Relaxed structures from a DFT study of Ag on Dy's site in Dy2O3 (Ia-3)

They can include metastable forms and reference structures, such as a clean host or a free molecule. Learned potentials proposed many of the starting structures, and made any amorphous part.

A periodic cell (1 Ag, 63 Dy and 96 O atoms, atomic moments summing to 1.8 μB), relaxed in r2SCAN:
160
Lattice="-10.5989 -10.5989 0 -10.5989 0 -10.5989 0 -10.5989 -10.5989" pbc="T T T"
O -12.086 -11.969 -20.164
O -14.849 -14.395 -19.831
O -17.269 -16.941 -19.696
Dy -12.887 -10.603 -18.56
Dy -13.587 -15.891 -18.549
Dy -15.898 -13.246 -18.206
Dy -10.581 -7.954 -18.209
O -17.27 -14.85 -17.389
O -14.521 -11.641 -17.4
O -9.217 -9.548 -17.386
O -16.942 -19.695 -17.269
O -14.851 -17.389 -17.27
O -11.64 -12.097 -17.277
O -12.089 -9.226 -16.955
O -19.697 -17.269 -16.941
O -14.401 -14.523 -16.945
Dy -13.246 -18.206 -15.898
Dy -15.894 -15.894 -15.894
Dy -18.55 -13.586 -15.891
Dy -13.247 -12.904 -15.902
Dy -10.595 -10.598 -15.902
Dy -7.946 -8.29 -15.889
O -17.389 -17.269 -14.85
O -12.097 -14.526 -14.853
O -9.103 -11.971 -14.852
O -14.401 -9.228 -14.855
O -14.395 -19.831 -14.85
O -11.642 -17.399 -14.521
O -16.946 -14.401 -14.522
O -14.853 -12.096 -14.527
O -9.554 -9.103 -14.524
O -11.644 -6.799 -14.53
O -14.523 -16.945 -14.401
O -9.228 -14.854 -14.4
O -19.831 -14.849 -14.395
O -11.97 -11.641 -14.406
O -6.668 -9.553 -14.398
Dy -15.891 -18.549 -13.586
Dy -10.601 -13.249 -13.591
Dy -12.908 -5.308 -13.252
Dy -18.206 -15.898 -13.246
Dy -12.904 -15.902 -13.247
Dy -13.591 -10.6 -13.249
Dy -8.292 -10.599 -13.247
Dy -2.988 -10.616 -13.245
Dy -10.603 -18.559 -12.887
Dy -5.308 -13.252 -12.908
Dy -15.902 -13.247 -12.904
Dy -10.599 -7.95 -12.906
O -11.969 -20.163 -12.087
O -9.226 -16.954 -12.089
O -14.527 -14.853 -12.096
O -17.277 -11.639 -12.097
O -6.674 -11.644 -12.095
O -11.971 -9.556 -12.095
O -9.227 -6.346 -12.094
O -11.642 -14.406 -11.97
O -20.165 -12.086 -11.968
O -9.556 -12.095 -11.971
O -14.852 -9.103 -11.971
O -4.244 -9.109 -11.972
O -6.343 -6.796 -11.97
O -11.649 -3.811 -11.98
O -12.097 -17.277 -11.639
O -17.4 -14.521 -11.642
O -6.799 -14.529 -11.644
O -14.406 -11.969 -11.642
O -3.811 -11.98 -11.649
O -9.102 -9.227 -11.642
O -12.094 -6.674 -11.644
Dy -7.954 -18.21 -10.581
Dy -10.598 -15.901 -10.595
Dy -13.249 -13.591 -10.6
Dy -18.56 -12.887 -10.603
Dy -7.95 -12.905 -10.598
Dy -15.902 -10.594 -10.598
Dy -10.599 -10.598 -10.598
Dy -5.296 -10.603 -10.599
Dy -13.248 -8.292 -10.599
Dy -2.639 -8.311 -10.595
Dy -7.948 -7.606 -10.597
Dy -10.6 -5.296 -10.603
Dy -5.299 -5.299 -10.599
Dy -13.244 -2.988 -10.616
O -9.103 -14.523 -9.553
O -12.096 -11.971 -9.556
O -6.792 -9.228 -9.556
O -14.398 -6.668 -9.554
O -3.798 -6.676 -9.556
O -9.101 -3.921 -9.558
O -17.387 -9.217 -9.549
O -9.549 -17.386 -9.217
O -14.855 -14.4 -9.228
O -16.955 -12.088 -9.226
O -6.345 -12.094 -9.226
O -11.642 -9.102 -9.226
O -1.034 -9.111 -9.23
O -9.556 -6.792 -9.228
O -11.971 -14.852 -9.104
O -9.227 -11.642 -9.102
O -14.524 -9.554 -9.103
O -3.921 -9.558 -9.101
O -6.671 -6.344 -9.101
O -11.972 -4.244 -9.109
O -9.229 -1.035 -9.111
Dy -10.599 -13.247 -8.292
Dy -5.296 -7.951 -8.294
Dy -15.89 -7.946 -8.29
Dy -10.595 -2.638 -8.311
Dy -18.21 -10.581 -7.953
Dy -12.906 -10.598 -7.95
Dy -8.293 -5.296 -7.95
Dy -2.992 -5.299 -7.951
Dy -8.29 -15.889 -7.946
Dy -7.607 -10.597 -7.948
Dy -10.597 -7.948 -7.606
Dy -5.307 -2.648 -7.611
O -14.53 -11.643 -6.799
O -9.228 -9.556 -6.792
O -11.97 -6.343 -6.796
O -1.366 -6.348 -6.803
O -6.675 -4.252 -6.796
O -9.554 -14.398 -6.668
O -11.644 -12.094 -6.674
O -6.344 -9.101 -6.671
O -4.252 -6.796 -6.675
O -9.556 -3.798 -6.676
O -6.797 -11.97 -6.343
O -12.094 -9.226 -6.345
O -9.101 -6.671 -6.344
O -3.809 -3.928 -6.348
O -6.803 -1.366 -6.348
Dy -13.252 -12.907 -5.309
Dy -10.603 -10.6 -5.296
Dy -5.3 -10.598 -5.299
Dy -7.951 -8.293 -5.296
Dy -2.648 -7.611 -5.307
Dy -10.599 -5.299 -5.299
Dy -5.304 -5.304 -5.304
Dy -0.001 -5.299 -5.299
Dy -7.951 -2.992 -5.3
Dy -5.301 0.001 -5.3
O -6.796 -6.675 -4.252
O -1.502 -3.928 -4.256
O -9.109 -11.972 -4.244
O -9.558 -9.101 -3.921
O -6.347 -3.809 -3.928
O -4.257 -1.501 -3.929
O -11.98 -11.649 -3.811
O -6.677 -9.556 -3.798
O -3.928 -6.347 -3.809
Dy -10.616 -13.244 -2.988
Dy -5.3 -7.951 -2.991
Dy -8.311 -10.595 -2.638
Dy -7.611 -5.306 -2.648
O -3.928 -4.257 -1.501
O -6.348 -6.802 -1.366
O -9.111 -9.229 -1.034
Dy -5.299 -5.299 0.001
Ag 0 0 0.001

A periodic cell (1 Ag, 63 Dy and 96 O atoms, charge +2), relaxed in r2SCAN:
160
Lattice="-10.5989 -10.5989 0 -10.5989 0 -10.5989 0 -10.5989 -10.5989" pbc="T T T"
O -11.959 -11.889 -20.298
O -14.844 -14.388 -19.839
O -17.284 -16.95 -19.707
Dy -13.588 -15.888 -18.548
Dy -12.892 -10.62 -18.538
Dy -15.907 -13.251 -18.209
Dy -10.549 -7.941 -18.201
O -17.278 -14.851 -17.393
O -14.519 -11.644 -17.411
O -9.222 -9.562 -17.385
O -16.95 -19.708 -17.285
O -14.852 -17.393 -17.278
O -11.652 -12.101 -17.314
O -19.708 -17.285 -16.95
O -14.41 -14.527 -16.951
O -12.1 -9.227 -17.016
Dy -13.251 -18.208 -15.908
Dy -15.901 -15.901 -15.901
Dy -18.548 -13.589 -15.888
Dy -13.254 -12.917 -15.902
Dy -10.599 -10.606 -15.89
Dy -7.943 -8.295 -15.878
O -17.393 -17.278 -14.852
O -12.101 -14.534 -14.856
O -9.114 -11.97 -14.859
O -14.395 -9.23 -14.86
O -14.387 -19.839 -14.844
O -11.644 -17.411 -14.519
O -16.951 -14.411 -14.527
O -14.855 -12.102 -14.534
O -9.563 -9.108 -14.531
O -11.643 -6.798 -14.532
O -14.527 -16.951 -14.411
O -9.23 -14.86 -14.395
O -19.839 -14.844 -14.387
O -11.975 -11.647 -14.42
O -6.666 -9.555 -14.401
Dy -15.888 -18.548 -13.589
Dy -10.603 -13.252 -13.591
Dy -18.209 -15.908 -13.251
Dy -12.917 -15.901 -13.255
Dy -13.59 -10.603 -13.252
Dy -2.998 -10.649 -13.258
Dy -12.903 -5.32 -13.255
Dy -8.296 -10.601 -13.245
Dy -10.62 -18.537 -12.892
Dy -15.901 -13.255 -12.917
Dy -5.319 -13.255 -12.903
Dy -10.597 -7.953 -12.902
O -9.227 -17.017 -12.1
O -14.534 -14.856 -12.102
O -17.314 -11.652 -12.101
O -6.667 -11.635 -12.09
O -11.973 -9.555 -12.097
O -9.228 -6.34 -12.084
O -11.891 -20.297 -11.959
O -11.647 -14.42 -11.975
O -9.554 -12.098 -11.973
O -14.858 -9.114 -11.97
O -4.182 -9.097 -11.972
O -6.339 -6.803 -11.968
O -11.636 -3.813 -11.976
O -20.298 -11.96 -11.89
O -12.101 -17.314 -11.652
O -17.411 -14.519 -11.644
O -6.797 -14.532 -11.643
O -14.42 -11.975 -11.647
O -3.813 -11.976 -11.636
O -9.101 -9.225 -11.643
O -12.09 -6.668 -11.635
Dy -10.605 -15.89 -10.599
Dy -13.252 -13.591 -10.602
Dy -18.537 -12.892 -10.62
Dy -7.953 -12.903 -10.597
Dy -15.89 -10.599 -10.605
Dy -10.599 -10.6 -10.599
Dy -5.308 -10.599 -10.593
Dy -13.244 -8.296 -10.601
Dy -2.661 -8.305 -10.578
Dy -7.947 -7.608 -10.595
Dy -10.592 -5.308 -10.599
Dy -5.3 -5.3 -10.599
Dy -13.257 -2.997 -10.649
Dy -7.941 -18.201 -10.549
O -9.108 -14.531 -9.563
O -12.097 -11.973 -9.555
O -17.385 -9.222 -9.562
O -6.778 -9.223 -9.551
O -14.4 -6.667 -9.555
O -3.788 -6.679 -9.554
O -9.097 -3.884 -9.546
O -0.9 -9.238 -9.308
O -9.562 -17.385 -9.222
O -14.86 -14.396 -9.23
O -17.016 -12.101 -9.227
O -6.339 -12.084 -9.228
O -11.643 -9.101 -9.225
O -9.551 -6.778 -9.223
O -9.307 -0.9 -9.239
O -11.97 -14.859 -9.114
O -9.225 -11.644 -9.101
O -14.531 -9.563 -9.108
O -3.884 -9.546 -9.097
O -6.664 -6.343 -9.096
O -11.971 -4.181 -9.098
Dy -10.601 -13.245 -8.296
Dy -15.878 -7.943 -8.295
Dy -5.297 -7.944 -8.281
Dy -10.578 -2.66 -8.306
Dy -12.902 -10.597 -7.953
Dy -8.295 -15.879 -7.943
Dy -7.608 -10.595 -7.946
Dy -18.201 -10.549 -7.941
Dy -8.281 -5.297 -7.943
Dy -2.99 -5.291 -7.947
Dy -10.595 -7.947 -7.608
Dy -5.311 -2.651 -7.609
O -14.532 -11.643 -6.798
O -9.223 -9.552 -6.778
O -1.359 -6.354 -6.811
O -11.968 -6.339 -6.803
O -6.671 -4.248 -6.787
O -9.555 -14.401 -6.666
O -11.635 -12.09 -6.667
O -6.342 -9.097 -6.664
O -4.248 -6.787 -6.671
O -9.554 -3.788 -6.679
O -6.811 -1.36 -6.354
O -6.803 -11.969 -6.339
O -12.084 -9.228 -6.339
O -9.096 -6.665 -6.342
O -3.805 -3.92 -6.346
Dy -13.255 -12.903 -5.32
Dy -10.599 -10.592 -5.307
Dy -5.299 -10.6 -5.3
Dy -7.943 -8.282 -5.296
Dy -2.65 -7.61 -5.31
Dy -10.599 -5.301 -5.3
Dy -5.297 -5.297 -5.297
Dy 0 -5.3 -5.3
Dy -7.948 -2.99 -5.291
Dy -5.3 -0.001 -5.3
O -9.097 -11.971 -4.182
O -6.787 -6.671 -4.247
O -1.49 -3.913 -4.248
O -9.546 -9.097 -3.884
O -6.346 -3.805 -3.92
O -4.248 -1.491 -3.913
O -11.976 -11.636 -3.813
O -6.679 -9.555 -3.788
O -3.92 -6.347 -3.805
Dy -10.649 -13.258 -2.998
Dy -5.29 -7.948 -2.99
Dy -8.306 -10.578 -2.66
Dy -7.609 -5.311 -2.65
O -3.913 -4.248 -1.492
O -6.354 -6.811 -1.359
O -9.239 -9.308 -0.899
Dy -5.299 -5.301 -0.001
Ag 0 0 0

A periodic cell (1 Ag, 63 Dy and 96 O atoms, charge -1, atomic moments summing to 0.9 μB), relaxed in r2SCAN:
160
Lattice="-10.5989 -10.5989 0 -10.5989 0 -10.5989 0 -10.5989 -10.5989" pbc="T T T"
O -12.124 -11.955 -20.129
O -14.848 -14.394 -19.833
O -17.262 -16.944 -19.699
Dy -13.583 -15.885 -18.555
Dy -12.891 -10.549 -18.563
Dy -15.884 -13.236 -18.21
Dy -10.612 -7.942 -18.194
O -17.256 -14.85 -17.402
O -14.517 -11.632 -17.393
O -9.219 -9.55 -17.387
O -16.936 -19.695 -17.269
O -14.843 -17.386 -17.27
O -11.629 -12.077 -17.275
O -19.682 -17.253 -16.927
O -14.39 -14.517 -16.947
O -12.082 -9.224 -16.876
Dy -13.242 -18.206 -15.895
Dy -15.889 -15.893 -15.901
Dy -18.544 -13.593 -15.908
Dy -13.234 -12.892 -15.912
Dy -10.59 -10.596 -15.896
Dy -7.942 -8.284 -15.898
O -14.393 -19.83 -14.851
O -17.38 -17.264 -14.852
O -12.093 -14.525 -14.854
O -9.095 -11.975 -14.841
O -14.411 -9.224 -14.847
O -11.634 -17.406 -14.521
O -16.933 -14.395 -14.53
O -14.841 -12.093 -14.529
O -9.543 -9.095 -14.52
O -11.646 -6.794 -14.518
O -14.518 -16.941 -14.402
O -19.818 -14.865 -14.42
O -9.228 -14.859 -14.399
O -11.964 -11.645 -14.395
O -6.668 -9.554 -14.4
Dy -15.89 -18.55 -13.59
Dy -10.598 -13.252 -13.589
Dy -18.199 -15.885 -13.252
Dy -13.587 -10.596 -13.251
Dy -12.892 -15.908 -13.245
Dy -8.291 -10.597 -13.246
Dy -2.983 -10.61 -13.231
Dy -12.915 -5.297 -13.25
Dy -10.598 -18.595 -12.872
Dy -5.308 -13.254 -12.91
Dy -15.884 -13.245 -12.907
Dy -10.596 -7.941 -12.906
O -11.985 -20.155 -12.069
O -9.228 -16.959 -12.083
O -14.514 -14.859 -12.094
O -19.974 -12.282 -12.112
O -6.685 -11.655 -12.099
O -17.219 -11.627 -12.098
O -11.966 -9.55 -12.096
O -9.224 -6.334 -12.1
O -11.632 -14.409 -11.967
O -9.56 -12.093 -11.968
O -14.843 -9.097 -11.969
O -4.271 -9.12 -11.979
O -6.343 -6.797 -11.973
O -11.66 -3.804 -11.984
O -12.097 -17.275 -11.642
O -17.371 -14.528 -11.65
O -6.804 -14.533 -11.642
O -14.378 -11.973 -11.643
O -3.825 -11.977 -11.649
O -9.104 -9.223 -11.641
O -12.091 -6.667 -11.642
Dy -7.958 -18.231 -10.59
Dy -10.601 -15.92 -10.591
Dy -13.243 -13.602 -10.597
Dy -18.548 -12.905 -10.621
Dy -7.956 -12.912 -10.598
Dy -15.885 -10.601 -10.595
Dy -10.599 -10.599 -10.599
Dy -5.312 -10.596 -10.603
Dy -13.242 -8.286 -10.6
Dy -2.65 -8.292 -10.577
Dy -7.954 -7.596 -10.601
Dy -10.597 -5.277 -10.607
Dy -5.3 -5.298 -10.598
Dy -13.24 -2.967 -10.608
O -9.106 -14.531 -9.555
O -12.094 -11.975 -9.557
O -6.82 -9.224 -9.555
O -14.394 -6.664 -9.556
O -9.101 -3.924 -9.555
O -17.373 -9.221 -9.548
O -3.827 -6.669 -9.548
O -9.537 -17.393 -9.214
O -14.854 -14.4 -9.224
O -16.927 -12.078 -9.219
O -6.354 -12.101 -9.229
O -11.638 -9.104 -9.23
O -9.565 -6.789 -9.23
O -11.973 -14.863 -9.098
O -9.231 -11.648 -9.101
O -3.978 -9.571 -9.1
O -14.513 -9.542 -9.099
O -1.224 -8.915 -9.085
O -6.684 -6.339 -9.104
O -11.97 -4.239 -9.114
O -9.213 -1.044 -9.129
Dy -10.602 -13.256 -8.292
Dy -5.313 -7.952 -8.291
Dy -15.89 -7.943 -8.288
Dy -10.599 -2.603 -8.325
Dy -18.215 -10.588 -7.967
Dy -12.907 -10.601 -7.952
Dy -8.305 -5.289 -7.952
Dy -8.283 -15.901 -7.948
Dy -7.611 -10.602 -7.947
Dy -2.998 -5.312 -7.946
Dy -10.6 -7.946 -7.609
Dy -5.308 -2.647 -7.607
O -14.531 -11.644 -6.798
O -9.233 -9.553 -6.803
O -11.97 -6.338 -6.798
O -1.38 -6.332 -6.777
O -6.68 -4.257 -6.796
O -9.551 -14.402 -6.68
O -11.655 -12.102 -6.678
O -6.357 -9.104 -6.669
O -4.265 -6.802 -6.668
O -9.565 -3.792 -6.677
O -6.786 -11.973 -6.351
O -12.103 -9.223 -6.357
O -9.104 -6.673 -6.344
O -3.817 -3.933 -6.345
O -6.805 -1.367 -6.346
Dy -13.256 -12.913 -5.299
Dy -10.608 -10.602 -5.302
Dy -5.298 -10.598 -5.3
Dy -7.963 -8.306 -5.286
Dy -2.653 -7.604 -5.29
Dy -10.598 -5.3 -5.299
Dy -5.309 -5.305 -5.297
Dy 0 -5.298 -5.299
Dy -7.956 -2.992 -5.303
Dy -5.3 0 -5.299
O -9.116 -11.973 -4.321
O -6.808 -6.681 -4.251
O -1.515 -3.944 -4.271
O -9.568 -9.121 -3.923
O -6.355 -3.812 -3.928
O -4.262 -1.502 -3.929
O -11.979 -11.647 -3.811
O -6.68 -9.565 -3.806
O -3.942 -6.348 -3.796
Dy -10.586 -13.255 -3.003
Dy -5.313 -7.961 -2.987
Dy -8.306 -10.648 -2.635
Dy -7.615 -5.313 -2.643
O -3.935 -4.253 -1.499
O -6.349 -6.803 -1.364
O -9.073 -9.242 -1.069
Dy -5.299 -5.299 0
Ag -0.001 -0.002 -0.001

A periodic cell (1 Ag, 63 Dy and 96 O atoms, charge +1, atomic moments summing to 0.9 μB), relaxed in r2SCAN:
160
Lattice="-10.5989 -10.5989 0 -10.5989 0 -10.5989 0 -10.5989 -10.5989" pbc="T T T"
O -12.127 -12.002 -20.138
O -14.854 -14.403 -19.826
O -17.269 -16.937 -19.692
Dy -13.591 -15.902 -18.544
Dy -12.899 -10.634 -18.534
Dy -15.902 -13.256 -18.2
Dy -10.557 -7.955 -18.207
O -17.276 -14.855 -17.382
O -14.525 -11.652 -17.393
O -9.223 -9.561 -17.377
O -16.954 -19.708 -17.278
O -14.853 -17.402 -17.266
O -11.644 -12.107 -17.266
O -12.089 -9.223 -16.989
O -19.704 -17.283 -16.946
O -14.407 -14.533 -16.941
Dy -13.242 -18.211 -15.896
Dy -15.897 -15.904 -15.891
Dy -18.551 -13.587 -15.885
Dy -13.255 -12.92 -15.887
Dy -10.603 -10.603 -15.886
Dy -7.946 -8.296 -15.879
O -9.109 -11.969 -14.851
O -14.395 -9.229 -14.858
O -14.387 -19.839 -14.841
O -17.39 -17.279 -14.846
O -12.099 -14.536 -14.846
O -11.637 -17.407 -14.516
O -16.95 -14.411 -14.522
O -14.861 -12.098 -14.523
O -9.556 -9.106 -14.521
O -11.643 -6.796 -14.533
O -14.524 -16.955 -14.399
O -9.227 -14.851 -14.404
O -19.837 -14.845 -14.385
O -11.976 -11.648 -14.4
O -6.663 -9.556 -14.397
Dy -15.884 -18.555 -13.58
Dy -10.601 -13.252 -13.585
Dy -12.906 -5.311 -13.253
Dy -18.209 -15.905 -13.245
Dy -12.907 -15.911 -13.245
Dy -13.596 -10.603 -13.246
Dy -8.291 -10.6 -13.242
Dy -2.98 -10.641 -13.248
Dy -10.579 -18.546 -12.885
Dy -15.907 -13.255 -12.907
Dy -5.309 -13.25 -12.906
Dy -10.6 -7.952 -12.903
O -9.227 -16.951 -12.099
O -14.532 -14.857 -12.098
O -17.308 -11.653 -12.105
O -6.662 -11.633 -12.086
O -11.976 -9.555 -12.095
O -9.225 -6.348 -12.088
O -11.87 -20.272 -11.985
O -11.649 -14.416 -11.97
O -9.551 -12.098 -11.969
O -14.866 -9.109 -11.973
O -4.181 -9.102 -11.967
O -6.338 -6.802 -11.966
O -11.639 -3.81 -11.974
O -20.281 -11.956 -11.908
O -12.086 -17.314 -11.645
O -17.417 -14.518 -11.635
O -6.794 -14.523 -11.645
O -14.425 -11.972 -11.639
O -3.808 -11.982 -11.648
O -9.103 -9.226 -11.64
O -12.095 -6.67 -11.642
Dy -7.939 -18.191 -10.58
Dy -10.601 -15.893 -10.596
Dy -13.252 -13.587 -10.603
Dy -18.571 -12.874 -10.62
Dy -7.945 -12.903 -10.596
Dy -15.912 -10.594 -10.606
Dy -10.599 -10.598 -10.598
Dy -5.286 -10.604 -10.592
Dy -13.253 -8.295 -10.602
Dy -2.627 -8.324 -10.578
Dy -7.945 -7.611 -10.595
Dy -10.597 -5.305 -10.602
Dy -5.299 -5.3 -10.598
Dy -13.259 -3.006 -10.618
O -9.103 -14.527 -9.556
O -12.095 -11.971 -9.557
O -6.773 -9.226 -9.559
O -14.403 -6.674 -9.552
O -3.781 -6.68 -9.562
O -9.111 -3.884 -9.552
O -17.39 -9.215 -9.55
O -0.916 -9.242 -9.289
O -9.559 -17.388 -9.224
O -14.859 -14.396 -9.232
O -17.016 -12.096 -9.231
O -6.332 -12.088 -9.224
O -11.648 -9.099 -9.228
O -9.549 -6.782 -9.228
O -9.328 -0.926 -9.213
O -11.972 -14.85 -9.109
O -9.222 -11.643 -9.102
O -14.535 -9.565 -9.112
O -3.889 -9.545 -9.093
O -6.665 -6.341 -9.098
O -11.97 -4.247 -9.099
Dy -10.598 -13.246 -8.294
Dy -15.889 -7.947 -8.291
Dy -5.29 -7.944 -8.29
Dy -10.619 -2.652 -8.312
Dy -12.907 -10.598 -7.956
Dy -7.601 -10.595 -7.951
Dy -8.291 -5.287 -7.952
Dy -2.989 -5.293 -7.952
Dy -8.292 -15.887 -7.944
Dy -18.218 -10.557 -7.95
Dy -10.597 -7.945 -7.612
Dy -5.314 -2.643 -7.618
O -14.534 -11.642 -6.8
O -9.222 -9.549 -6.797
O -1.36 -6.352 -6.812
O -11.97 -6.346 -6.793
O -6.674 -4.242 -6.798
O -9.555 -14.401 -6.665
O -11.642 -12.092 -6.677
O -6.336 -9.099 -6.674
O -4.247 -6.787 -6.676
O -9.561 -3.791 -6.681
O -9.099 -6.661 -6.351
O -3.807 -3.918 -6.352
O -6.811 -1.358 -6.357
O -6.803 -11.969 -6.339
O -12.089 -9.229 -6.347
Dy -13.252 -12.901 -5.319
Dy -10.594 -10.595 -5.312
Dy -5.3 -10.598 -5.299
Dy -7.943 -8.278 -5.31
Dy -2.646 -7.61 -5.312
Dy -10.598 -5.3 -5.298
Dy -5.301 -5.294 -5.307
Dy 0 -5.299 -5.299
Dy -7.956 -2.986 -5.302
Dy -5.299 0 -5.299
O -6.791 -6.664 -4.256
O -1.494 -3.914 -4.251
O -9.109 -11.974 -4.209
O -9.554 -9.091 -3.932
O -6.345 -3.796 -3.931
O -4.244 -1.49 -3.92
O -11.974 -11.636 -3.821
O -6.673 -9.545 -3.804
O -3.922 -6.342 -3.816
Dy -10.641 -13.242 -2.991
Dy -5.295 -7.941 -2.997
Dy -8.299 -10.564 -2.663
Dy -7.606 -5.296 -2.653
O -3.929 -4.261 -1.505
O -6.343 -6.794 -1.371
O -9.071 -9.196 -1.06
Dy -5.299 -5.299 0.001
Ag 0 0 0

A periodic cell (1 Ag, 31 Dy and 48 O atoms, charge -2), relaxed in r2SCAN:
80
Lattice="0 0 -10.5989 0 10.5989 0 10.5989 0 0" pbc="T T T"
Dy 5.301 0.001 -10.596
Dy 0.003 5.3 -10.596
Dy 5.301 5.299 -10.595
Dy 7.956 7.612 -10.585
Dy 2.626 8.301 -10.573
O 6.786 3.925 -9.56
O 1.495 6.644 -9.559
O 3.803 1.379 -9.542
O 8.95 9.128 -9.403
O 1.054 3.802 -9.217
O 6.34 6.781 -9.22
O 4.309 9.112 -9.215
O 6.642 1.038 -9.103
O 9.395 1.663 -9.11
O 3.941 4.268 -9.086
O 9.219 6.293 -9.112
O 1.476 9.407 -8.951
Dy 5.301 2.642 -8.296
Dy 10.574 7.976 -8.301
Dy 8.305 0.03 -7.972
Dy 2.301 5.301 -7.954
Dy 7.609 5.283 -7.957
Dy 2.989 10.588 -7.953
Dy 10.588 2.646 -7.606
Dy 5.322 7.963 -7.604
O 1.381 1.053 -6.794
O 9.223 4.263 -6.776
O 3.936 6.346 -6.799
O 6.678 9.566 -6.781
O 4.269 1.512 -6.655
O 6.347 3.798 -6.662
O 1.037 6.787 -6.673
O 9.565 9.108 -6.64
O 9.115 1.382 -6.284
O 1.513 3.943 -6.327
O 6.803 6.666 -6.341
O 3.82 9.222 -6.336
Dy 0.002 0.002 -5.295
Dy 5.301 0.001 -5.297
Dy 2.644 2.301 -5.295
Dy 7.963 2.993 -5.277
Dy 0.001 5.3 -5.297
Dy 5.301 5.3 -5.297
Dy 2.64 7.609 -5.315
Dy 7.959 8.301 -5.299
O 6.782 1.378 -4.257
O 3.799 3.935 -4.251
O 9.089 6.659 -4.265
O 1.486 9.217 -4.306
O 1.039 1.494 -3.953
O 9.566 3.814 -3.919
O 4.256 6.802 -3.931
O 6.334 9.089 -3.937
O 3.925 1.036 -3.811
O 6.667 4.255 -3.793
O 1.378 6.338 -3.816
O 9.221 9.548 -3.799
Dy 5.282 2.639 -2.988
Dy 0.011 7.953 -2.988
Dy 7.612 0.013 -2.64
Dy 2.993 5.32 -2.635
Dy 8.302 5.298 -2.639
Dy 2.3 10.575 -2.621
Dy 0.028 2.624 -2.292
Dy 5.3 7.958 -2.297
O 9.128 1.192 -1.641
O 1.385 4.307 -1.482
O 6.662 6.332 -1.507
O 1.204 8.94 -1.481
O 3.96 9.563 -1.49
O 6.294 1.487 -1.379
O 4.262 3.819 -1.374
O 9.548 6.798 -1.376
O 1.653 1.474 -1.192
O 6.799 9.221 -1.051
O 9.108 3.956 -1.035
O 3.817 6.675 -1.032
Dy 7.975 2.3 -0.018
Dy 2.645 2.987 -0.009
Ag 10.563 10.55 -0.047

The host's own cell (Dy2O3), relaxed in HSE06 with the lattice held:
{"group": "Ia-3", "cell": {"a": 10.599}, "sites": [["Dy", "8b", 0.25, 0.25, 0.25], ["Dy", "24d", 0, 0.25, 0.4677], ["O", "48e", 0.1085, 0.1515, 0.6207]]}

A periodic cell (1 Ag, 31 Dy and 48 O atoms, net moment 2 μB), relaxed in HSE06:
80
Lattice="0 0 -10.5989 0 10.5989 0 10.5989 0 0" pbc="T T T"
Dy 5.29 0.001 -10.598
Ag 10.59 0.002 -10.598
Dy 7.959 2.283 -10.593
Dy 2.634 2.986 -10.577
O 3.806 1.38 -9.551
O 6.799 3.926 -9.559
O 1.488 6.684 -9.558
O 9.114 9.245 -9.588
O 9.579 1.477 -9.244
O 1.037 3.818 -9.22
O 6.338 6.807 -9.235
O 4.229 9.11 -9.227
O 6.673 1.042 -9.1
O 3.921 4.258 -9.095
O 9.218 6.362 -9.109
O 1.346 9.589 -9.122
Dy 5.302 2.653 -8.289
Dy 10.594 7.972 -8.316
Dy 2.976 0.023 -7.954
Dy 7.605 5.305 -7.955
Dy 8.307 10.595 -7.97
Dy 2.299 5.314 -7.946
Dy 0.011 2.645 -7.613
Dy 5.287 7.957 -7.614
O 1.368 1.048 -6.782
O 9.226 4.252 -6.806
O 3.918 6.354 -6.794
O 6.666 9.561 -6.807
O 4.247 1.505 -6.667
O 6.342 3.806 -6.67
O 1.029 6.81 -6.674
O 9.548 9.103 -6.681
O 9.098 1.372 -6.36
O 6.785 6.672 -6.35
O 1.493 3.932 -6.343
O 3.783 9.237 -6.348
Dy 5.289 0.001 -5.298
Dy 10.589 0.002 -5.298
Dy 2.642 2.311 -5.287
Dy 7.947 2.986 -5.302
Dy 5.289 5.301 -5.299
Dy 10.589 5.301 -5.299
Dy 2.633 7.616 -5.294
Dy 7.937 8.291 -5.311
O 6.796 1.365 -4.25
O 9.086 6.67 -4.254
O 3.794 3.93 -4.247
O 1.48 9.23 -4.238
O 1.032 1.5 -3.916
O 9.55 3.792 -3.923
O 4.238 6.796 -3.927
O 6.333 9.097 -3.93
O 3.914 1.041 -3.79
O 6.661 4.249 -3.804
O 1.353 6.35 -3.792
O 9.211 9.553 -3.815
Dy 5.294 2.645 -2.984
Dy 10.569 7.957 -2.984
Dy 8.28 5.287 -2.651
Dy 2.272 0.006 -2.628
Dy 2.974 5.298 -2.642
Dy 7.604 10.58 -2.644
Dy 10.584 2.63 -2.282
Dy 5.276 7.949 -2.308
O 9.234 1.013 -1.475
O 1.361 4.24 -1.49
O 6.659 6.345 -1.503
O 3.907 9.56 -1.497
O 6.35 1.492 -1.37
O 4.24 3.794 -1.363
O 9.542 6.785 -1.378
O 1 9.126 -1.354
O 1.466 1.357 -1.011
O 9.092 3.918 -1.039
O 3.781 6.676 -1.038
O 6.773 9.223 -1.047
Dy 5.29 5.301 0
Dy 10.59 5.301 0
Dy 7.945 7.616 -0.02
Dy 2.62 8.319 -0.005
